First-principles data

compound & space group & case & functional & remark & result & measured \\
\hline
ordered PbS$_{0.25}$Se$_{0.75}$(110) surface & #123 & 12.1 Å film & GGA-PBEsol & doubtful: the k-points may have missed a band edge, or a crossing of bands & E$_{vac}$ − E$_{CBM}$ 3.48 eV & - \\
Al$_{2}$NiRu(110) surface & #123 & 10.5 Å film & r²SCAN & - & calculated bandgap energy 0.00 eV & - \\
MoZr$_{3}$C$_{4}$(010) surface & #12 & 6.5 Å film & GGA-PBEsol & - & mean NN distance 2.109 Å; slab thickness d between the centres of the outermost atoms 4.794 Å; minimum nearest-neighbour distance 2.007 Å & - \\
ZnSiN2 & R-3m & neutral N vacancy, 28-atom cell & GGA-PBEsol & - & average nearest-neighbor outward relaxation at the defect site 0.096 Å; maximum displacement of a host atom from its unrelaxed position 0.254 Å & - \\
Si$_{9}$C & #160 & - & PET-MAD-S 1.6 (machine-learned potential) & - & heat of formation 0.19 eV/atom & - \\
SnTiS$_{4}$ & #10 & - & MACE-MPA-0 (machine-learned potential) & doubtful: it includes the strain energy of another functional's geometry & heat of formation -0.77 eV/atom & - \\
KSbS$_{2}$(001) surface & #15 & 14.6 Å film & PBE0@PBE & - & calculated lowest direct band-gap energy E$_{dir}$ 2.768 eV & bulk KSbS2 (C2/c): band gap = 1.67 eV (polycrystal, 300 K, database entry flagged as not calculated) \\
ordered CdS$_{0.5}$Se$_{0.5}$ & #166 & - & PET-MAD-S 1.6 (machine-learned potential) & - & atomic volume 21.5 A^3/atom & - \\